Crystal	Space group	System	Method	Remark	Result	lab value
CMgN2	I-42d, no. 122	-	HSE06	-	calculated bandgap 5.43 eV	-
NbTi3Ge2	I4mm	-	PET-OMAD-S (machine-learned potential)	-	heat of formation -0.63 eV atom⁻¹	-
Zn5S3SeTe	Imm2	-	EV93	doubtful	directional harmonic mean hole mass ⟨1/mh*⟩⁻¹ 0.524 m_0	-
Ti-Cu compound Ti3Cu	P4/mmm, no. 123	-	r2SCAN	-	volume per atom 15.7 A^3/atom	volume 15.53 Å³/atom (diffraction)
SrMgCdN2 (strontium magnesium cadmium nitride)	I4mm, no. 107	in the SrMgZnN2 lattice	LAK	-	calculated minimum direct energy gap 0.831 eV	-
Br6CsLiRbRh	P3m1, no. 156	-1.5% biaxial strain parallel to (11-20)	B3PW91	-	calculated bandgap 3.22 eV	-
ordered Cd0.4Hg0.4Zn0.2S	R3m, no. 160	+0.75% biaxial strain parallel to (0001)	PET-OMAD-S (machine-learned potential)	-	minimum optical phonon frequency ω_min at the Γ point (imaginary modes negative) 20.02 1/cm	-
BaCdOPo	P63mc	+2.25% biaxial strain in the (10-10) plane	r2SCAN	-	volume per atom 30.4 A^3/atom	-
Pd-Au-Zn compound PdAu2Zn2	R-3m, no. 166	-0.5% biaxial strain parallel to (0001)	r2SCAN	-	D(E) averaged from about 0.2 eV below to about 0.2 eV above EF 0.209 states/eV per atom; E(ε) − E(0) 0.575 meV per atom; average in-plane stress (tensile positive) -1.182 GPa	-
ordered Cs0.5Rb0.5VN2	F-43m, no. 216	uniaxial strain ε = +1% along [110]	HSE06	-	volume per atom 17.5 A^3/atom	-
Rh-Ir-Mg compound RhIr2Mg3	P4/mmm, no. 123	-	MACE-MPA-0 (machine-learned potential)	-	compression modulus 130 GPa	-
Y-Ga compound YGa3	Pm-3m, no. 221	-	PBEsol	-	electron-phonon resistivity at 300 K 14.7 micro-ohm cm	-
beta-Bi2O11Ti4	-	-2% biaxial strain parallel to (001)	HSE06	-	minimum optical phonon frequency ω_min at the Γ point (imaginary modes negative) -49.95 1/cm	-
ordered PbS0.4Se0.4Te0.2	R3m, no. 160	uniaxial strain ε = -1% along [0001]	MACE-MPA-0 (machine-learned potential)	without LO-TO splitting	maximum zone-center phonon frequency (no LO-TO splitting) 231 1/cm	-
Zn2Ga3AlO8	R-3m	-3% biaxial strain in the (0001) plane	HSE06+BSE	-	refractive index n at 589 nm with electron-hole interaction 1.897	-
Br4Cl2Rb2Sn	C2/m, no. 12	-	LDA	-	calculated bandgap 1.39 eV	-